Simulation summary

Q: What does HISS give for the (110) surface of Y3NbRu4 (P4/mmm) (6.9 Å film)?
A: The work function Φ is 3.9 eV.

Q: What does r2SCAN meta-GGA give for a neutral Pd vacancy in monoclinic PdCu4 (C2/m, monoclinic) (palladium-rich, 30 atoms/cell)?
A: The formation energy E_f is 1.5 eV.

Q: What does WC give for a film, in (11-20) orientation, of In2CoNiSb2 (t_film ≈ 9 Å, surface ∥ parent {110}_cubic)?
A: The work function Φ is 4.4 eV.

Task: estimate the AM05 result for monoclinic RuCo2CuAl4 (C2/m, monoclinic).
Answer: D(E) averaged from about 0.4 eV below to about 0.4 eV above EF 0.419 states/eV per atom

Task: estimate the PET-OMAD-S (machine-learned potential) result for monoclinic Ag4Hf2S4TeSe (Cm, monoclinic).
Answer: volume per atom 23 Å^3/atom

Q: What does HSE06 hybrid DFT give for orthorhombic Y2IrSi (Amm2, orthorhombic) (remark: doubtful: it includes the strain energy of another functional's geometry)?
A: The formation energy from the elements is -1.0 eV/atom.

Q: What does HSE06 hybrid DFT give for I substituting for Se (site 3 of 5) in Ge8SSe7 (Pm) (1 in 14)?
A: The theoretical maximum bandgap in the neighbourhood of the Fermi energy is 1.246 eV and the theoretical gap between the highest occupied and lowest unoccupied levels is 0.000 eV.

Task: estimate the r2SCAN meta-GGA result for a neutral native C interstitial in monoclinic Ta7WC4 (Pm, monoclinic) (periodic cell with 24 atoms).
Answer: D(E) averaged from about 0.4 eV below to about 0.4 eV above EF 0.315 states/eV per atom

Q: What does r2SCAN meta-GGA give for hexagonal Ta4Nb3 (P6/mmm, hexagonal)?
A: The formation energy from the elements is 0.1 eV/atom.

Q: What does r2SCAN+SOC give for a neutral Y interstitial in Y8Ge3PS4 (R-3m) (32-atom cell)?
A: The D(E) averaged from about 0.4 eV below to about 0.4 eV above EF is 0.236 states/eV per atom.

Task: estimate the rMS-RPBEl result for tetragonal Y2Pd6B (P4/mmm, tetragonal).
Answer: D(E) averaged from about 0.4 eV below to about 0.4 eV above EF 0.368 states/eV per atom

Q: What does r2SCAN meta-GGA give for the (100) surface of tetragonal Sr2Cu2CoO2S2 (I4/mmm, tetragonal) (film thickness 7.6 Å)?
A: The D(E) averaged from about 0.2 eV below to about 0.2 eV above EF is 0.140 states/eV per atom, the spin polarisation of the electronic states near the Fermi level is -30.21 % and the maximum spin magnetic moment on a single atom is 2.426 Bohr magnetons.

Q: What does MACE-MPA-0 (machine-learned potential) give for Zn4Si3GeO12 (P-1)?
A: The formation energy from the elements is -2.0 eV/atom.

Q: What does DD-r2SCANH give for monoclinic Sr2CuAsO (P21/m, monoclinic)?
A: The theoretical band gap is 1.7 eV.

Task: estimate the HSE06 hybrid DFT result for trigonal Ti2TaMo3 (P3m1, trigonal).
Answer: D(E) averaged from about 0.2 eV below to about 0.2 eV above EF 0.721 states/eV per atom

Q: What does r2SCAN+D3(BJ)-ATM give for the (010) surface of orthorhombic Ta5Pt (Cmmm, orthorhombic) (film thickness 20.2 Å)?
A: The work function Φ is 4.7 eV.

Task: estimate the r2SCAN meta-GGA result for a Cl dopant on a F site in trigonal rubidium hexafluorozirconate (Rb2ZrF6) (P-3m1, trigonal) (1/18 substitution).
Answer: substitution energy E_sub 2.4 eV

Q: What does PET-MAD-S 1.6 (machine-learned potential) give for La2Sc2Bi2P (I4/mmm)?
A: The C44 is 13.16 GPa, the Hill-averaged Poisson ratio is 0.300, the longitudinal sound velocity vl (polycrystalline) is 3.776 km s⁻¹, the transverse acoustic velocity vT in polycrystalline form is 2.018 km s⁻¹ and the Debye temperature from elastic constants is 219.0 K.

Task: estimate the r2SCAN+rVV10 result for an Ir dopant on a Co site in monoclinic CaCoGa4 (P21/m, monoclinic) (1/4 substitution).
Answer: substitution energy E_sub -1.0 eV

Q: What does HSEsol give for CsCl-type YAl?
A: The D(E) averaged from about 0.2 eV below to about 0.2 eV above EF is 0.279 states/eV per atom and the average Fermi velocity is 7.307 10⁵ m/s.

Q: What does SevenNet-0 (machine-learned potential) give for a neutral Mo vacancy (next to 4 Se and 2 Te) in orthorhombic WMoSe2Te2 (Pmm2, orthorhombic) (24-atom supercell, elemental reference states) (remark: doubtful: it includes the strain energy of another functional's geometry)?
A: The formation energy E_f is 2.6 eV.

Q: What does GGA-PBEsol give for a neutral native Zn interstitial in rhombohedral Zn8SSe7 (R3m, rhombohedral) (periodic cell with 48 atoms)?
A: The theoretical maximum bandgap in the neighbourhood of the Fermi energy is 0.818 eV and the theoretical gap between the highest occupied and lowest unoccupied levels is 0.262 eV.

Q: What does AK13 give for S substituting for O (5-fold site) in orthorhombic SrSnO3 (Pnma) (1 in 24)?
A: The theoretical maximum bandgap in the neighbourhood of the Fermi energy is 2.458 eV and the theoretical gap between the highest occupied and lowest unoccupied levels is 2.458 eV.
In the lab, undoped SrSnO3 (Pnma) shows a band gap of 3.9 eV (powder, 295 K, UV-Vis-NIR reflectance).

Q: What does GGA-PBEsol give for the (10-10) surface of hexagonal Pd6AlSn2 (P-62m, hexagonal) (film thickness 18.2 Å)?
A: The work function Φ is 4.7 eV.